crystal, symmetry, case, observed, method, remark, result
Eu12Zn6Ge, No. 204, -, -, PBE+U, -, maximum site-projected spin moment 6.830 μ_B
InGaAlN3, No. 156, under uniaxial strain of -1.2% in the [0001] direction, -, MACE-MPA-0 (machine-learned potential), -, average volume per atom 12 A^3/atom
Fe3Co2Ni7, No. 115, -, -, RPBE, -, density of states within about 0.4 eV of the Fermi energy 0.730 states/eV per atom; electron spin polarization in an energy window around E_F -53.97 %; maximum site-projected spin moment 2.856 μ_B
SnPbGe2, No. 25, -, -, DFT-r2SCAN, -, density of states within about 0.2 eV of the Fermi energy 0.141 states/eV per atom
ordered InGa0.5Al0.5O3, No. 187, -1.5% biaxial strain parallel to (0001), -, GW (G0W0@PBE), -, calculated smallest direct gap 3.538 eV
MgNi, No. 221, -, -, DFT-PBE, -, density of states within about 0.2 eV of the Fermi energy 0.645 states/eV per atom; mean carrier speed at the Fermi energy 4.776 10⁵ m/s; orientationally averaged unscreened plasma frequency 6.071 eV; orientation-averaged ρλ product 7.670 10⁻¹⁶ Ω m²
VWO5, No. 107, -, -, LAK, doubtful: it includes the strain energy of another functional's geometry, ΔE_f -2.3 eV/atom
BiVO4, No. 115, -, -, WC, -, lowest zone-center optical phonon frequency (negative if imaginary) -277.7 cm-1
Pb3ZrTi2O9, P-3m1, -, -, SevenNet-l3i5 (machine-learned potential), without LO-TO splitting, ω_max(Γ) 801 cm-1
InGaNSb, No. 8, -, -, r2SCAN+rVV10, -, ΔE_f 0.0 eV/atom
AgIn5Se8, No. 216, -, -, PET-OMAD-S (machine-learned potential), without LO-TO splitting, ω_max(Γ) 221 cm-1
rock-salt LaTe, No. 225, -, "density 6.68 g/cm³ (cubic, theoretical density), a = 6.422 Å (diffraction)", DFT (LDA), -, D_calc 6.934 g/cm^3; avg. NN distance r_NN 3.172 angstrom; lattice parameter a 6.344 angstrom; mean distance between the tellurium site and the 6 closest atoms 3.172 angstrom
Hf2Zr7Co2As4, No. 127, -, -, DFT-PBE, -, ΔE_f -0.8 eV/atom
InAlSb2, P3m1, +2% uniaxial strain along [11-20], -, GW (G0W0@PBE), -, calculated smallest direct gap 0.796 eV
In3GaN4, Pm, +3.6% shear strain between [010] and [100], -, DFT (LDA), -, strain energy 3.232 meV per atom; shear stress τ 2.022 GPa
ordered InTe0.5Se0.5, No. 8, -, -, r2SCAN+rVV10, -, calculated smallest direct gap 0.552 eV
Mg2NiCd2Zn, F222, -1% uniaxial strain along [100], -, vdW-DF2, -, density of states within about 0.4 eV of the Fermi energy 0.345 states/eV per atom; strain energy 0.494 meV per atom; applied uniaxial stress (σ > 0 for tension) -0.706 GPa
TaMoS4, No. 187, using the TaMoSe4 cell parameters, -, LDA+SOC, -, calculated energy gap 0.0 eV
ordered Ga0.5Al0.5N, No. 156, +0.5% biaxial strain parallel to (0001), -, PET-MAD-S 1.6 (machine-learned potential), -, average volume per atom 11 A^3/atom
HfCoNiSi2, I-4m2, -0.75% biaxial strain in the (100) plane, -, DFT-PBEsol, -, density of states within about 0.2 eV of the Fermi energy 0.699 states/eV per atom; electron spin polarization in an energy window around E_F 4.40 %; maximum site-projected spin moment 0.264 μ_B; strain energy 1.501 meV per atom; average of the two in-plane principal stresses (tension taken as positive) -2.465 GPa
LuGa2AlO6, No. 8, -, -, DFT-PBE, -, D_calc 5.869 g/cm^3; avg. NN distance r_NN 1.865 angstrom; lattice parameter a 11.72 angstrom; cell length b 3.226 angstrom; lattice constant c 7.006 angstrom; β (conventional cell) 110.9 deg
ordered Ba0.5Sr0.5Si2, No. 164, -, -, PET-OMat-S (machine-learned potential), -, average volume per atom 25 A^3/atom
calcite-type MgCO3, -, -, -, DFT-PBE, -, lowest zone-center optical phonon frequency (negative if imaginary) 202.8 cm-1
rock-salt CrN, -, -, "bulk modulus 257 GPa (powder, 300 K, synchrotron X-ray diffraction in a large-volume press)", revPBE, not the ground state, bulk modulus B_0 202 GPa
LiPdSi2, No. 63, -, -, MACE-MPA-0 (machine-learned potential), doubtful: it relaxed to a cell whose proportions differ from the given one's by over 8%; without LO-TO splitting, ω_max(Γ) 430 cm-1
GeCO4, No. 5, -, -, DFT-PBE, -, average volume per atom 14 A^3/atom
Cd3SiO, No. 221, -, -, DFT-r2SCAN, -, average volume per atom 19 A^3/atom
LuInGa2O6, P-3m1, -, -, LAK, doubtful: it includes the strain energy of another functional's geometry, ΔE_f -2.6 eV/atom
Sm3Co4Si16, I4/mmm, -, -, DFT-PBE, -, lattice parameter a 5.908 angstrom; lattice constant c 21.35 angstrom
ordered GeS0.5Se0.5, No. 31, -, -, PET-OMat-S (machine-learned potential), doubtful: it includes the strain energy of another functional's geometry, energy per atom referenced to the Pm atomic arrangement 1.352 meV per atom
Ag3Ni2In, No. 187, +2% biaxial strain parallel to (0001), -, DFT-r2SCAN, doubtful, strain energy 5.865 meV per atom
orthorhombic tridymite (SiO2), No. 20, under uniaxial strain of +1% in the [010] direction, -, DFT (LDA), doubtful, directional harmonic mean hole mass ⟨1/m_h*⟩⁻¹ 2.286 mₑ